First-principles data

In experiments on Li3N (P6/mmm), the volume is 11.36 Å³/atom (diffraction).
Q: What does GGA-PBEsol give for cubic Li3N (Pm-3m)?
A: The V/N is 14 Å^3/atom.

Q: What does GGA-PBEsol give for Cd3Zn4Se7 (R3)?
A: The V/N is 25 Å^3/atom.

Task: estimate the PET-OMat-S (machine-learned potential) result for cubic AlCoLiV (F-43m) ((001) plane strained biaxially by +2.4%).
Answer: V/N 12 Å^3/atom

Q: What does r²SCAN give for tetragonal BaPtSiSn2 (I4mm)?
A: The V/N is 24 Å^3/atom.

Task: estimate the r2SCAN+rVV10+SOC result for orthorhombic AsPRh3 (I2_12_12_1) ((100) plane strained biaxially by +1.6%).
Answer: V/N 15 Å^3/atom

Task: estimate the GGA-PBEsol result for tetragonal CaHf2N4Sr (P4mm).
Answer: V/N 16 Å^3/atom

Q: What does GGA-PBEsol give for tetragonal AgIrSc2 (P4/mmm)?
A: The V/N is 18 Å^3/atom.

Task: estimate the LDA result for tetragonal Pd2PtV (P4/mmm).
Answer: V/N 14 Å^3/atom

Q: What does MS2 give for orthorhombic SiTa (Immm)?
A: The V/N is 16 Å^3/atom.

In the lab, unstrained Ga2Se2Te (I41md) shows a volume of 28.26 Å³/atom (diffraction).
Q: What does GGA-PBEsol give for tetragonal Ga2Se2Te (I4_1md) ((100) plane strained biaxially by +3%)?
A: The V/N is 30 Å^3/atom.

Task: estimate the N12 result for orthorhombic CsRb3SeTe (I2_12_12_1).
Answer: V/N 49 Å^3/atom

Task: estimate the HSE result for V3PtN (Pmmm).
Answer: V/N 12 Å^3/atom

Q: What does PET-OMat-S (machine-learned potential) give for orthorhombic AlCaPd2 (Pmmn)?
A: The V/N is 21 Å^3/atom.

Task: estimate the r²SCAN result for tetragonal Al3Pt2Ru2Ti (P4mm).
Answer: V/N 14 Å^3/atom

Q: What does MACE-MPA-0+D3(BJ) (machine-learned potential) give for trigonal CdMg2S6Zn3 (P3m1)?
A: The V/N is 21 Å^3/atom.

Task: estimate the r2SCAN+SOC result for rhombohedral C4TaV2W (R3m).
Answer: V/N 10 Å^3/atom